With HSE06, we obtain for Bi₂SnMg₄Ca in P6₃/mmc a calculated energy gap of 0.63 eV.
Calculations on Co₆FeSi₃ in P2₁/m with r²SCAN yield a K_0 of 235 GPa.
With PBEsol, we obtain for La₂LiO₃ in Immm a G of 70 GPa and a modulus of elasticity in tension of 180 GPa.
With r²SCAN+rVV10, we obtain for cristobalite-type boron phosphate in I-4 a magnetization M of 0.00 μB per atom.
With r²SCAN+U, we obtain for MoBa₂O₅ in P2₁2₁2₁ a magnetization M of 0.00 μB per atom.
With vdW-DF-cx, we obtain for TaOBr₂ in Pmmn a formation energy of -1.63 eV atom⁻¹.
With r²SCAN, we obtain for the (11-20) facet of Zr₃N₂ in R-3c a work function Φ of 3.32 eV.
Calculations on MgHgIn2 in P4/mmm with r²SCAN+rVV10 yield a highest Drude plasma frequency along any direction of 9.62 eV.
Calculations on Os₂Pa in Fd-3m with r²SCAN yield a formation energy of -0.28 eV atom⁻¹.
With G0W0@r²SCAN, with spin-orbit coupling where it matters, at 300 K, we obtain for Sc₁₄LiNa₆As₇S₁₄ in R3 an electron DOS effective mass (G0W0) of 1.85 mₑ.
Calculations on SrCsH₃ in Pm-3m with r²SCAN yield a K_0 of 21 GPa.
With r²SCAN, we obtain for zinc silicate-II a theoretical density of 4.67 g/cm^3, an energy relative to competing phases of 16 meV/atom and an E_coh of 4.96 eV atom⁻¹. When Zn2SiO4 (willemite, R-3) is measured, the density is 4.04 g/cm³ (specific gravity of natural mineral).
With r²SCAN+rVV10, we obtain for Ag₃Ba₂KTe₆ in Pmmn a lowest plasma energy E_p over electric-field directions of 0.04 eV, a second-largest principal plasma energy ħω_p as a fraction of the largest of 0.99, an α_sol (flat surface) of 53 %, a daylight transmittance at a film thickness of 10 nm of 82 %, a LSPR quality factor −ε′/ε″ (λ = 633 nm) of 0.00 and a reflectance at 633 nm of 24 %.
With HSE06, we obtain for C₂F₄ (tetrafluoroethylene) in P2₁/c a calculated lowest direct bandgap of 6.42 eV.
With r²SCAN+rVV10, we obtain for CaYbSi in F-43m a K_0 of 42 GPa.
With r²SCAN+U, we obtain for the (311) facet of Ni₂SiO₄ (nickel orthosilicate) in Fd-3m a surface energy γ of 1.96 J m-2.
Calculations on half-Heusler PdScSb in F-43m with optB86b-vdW yield a calculated energy gap of 0.28 eV. In the lab, PdScSb (F-43m) shows a band gap of 0.23 eV.
Calculations on the (10-1) facet of FeMnSi₂ in P2₁ with r²SCAN yield a surface energy γ of 1.93 J m-2.
With r²SCAN, we obtain for CoFeSi₂ in R3 a G of 146 GPa and a modulus of elasticity in tension of 363 GPa.
Calculations on V₂FeAgO₇ in P-1 with r²SCAN+U yield a K_0 of 90 GPa.
Calculations on Lu2ZnS4 in R-3m (gap: HSE06, wavelength: 400, thickness: 500) with r²SCAN yield a calculated E_P at the smallest direct gap of 0.67 eV.
Calculations on Hf₃O₃N₂ in R-3m with r²SCAN yield a calculated E_P at the smallest direct gap of 0.02 eV.
Calculations on ThBiLa₃O₄Te in P4mm with HSE06 yield a formation energy of -2.99 eV atom⁻¹.
Calculations on ZnAg₂GeTe₄ in I-4 (temperature: 300) with Boltzmann equation in r²SCAN+rVV10 yield a lattice thermal conductivity (κ_xx + κ_yy + κ_zz)/3 at 300 K (r2SCAN, BTE) of 1.24 W/(m·K), a r2SCAN BTE phonon thermal conductivity κ_ph in the direction of poorest heat conduction at 300 K of 1.24 W/(m·K), a lattice thermal conductivity anisotropy ratio κ_max/κ_min at 300 K (BTE, r2SCAN) of 1.00, a ⟨Γ/ω⟩ (phonon BTE, r2SCAN, 300 K) of 3.97 % and a relative coherence contribution to the lattice thermal conductivity at 300 K (BTE, r2SCAN) of 7.20 %.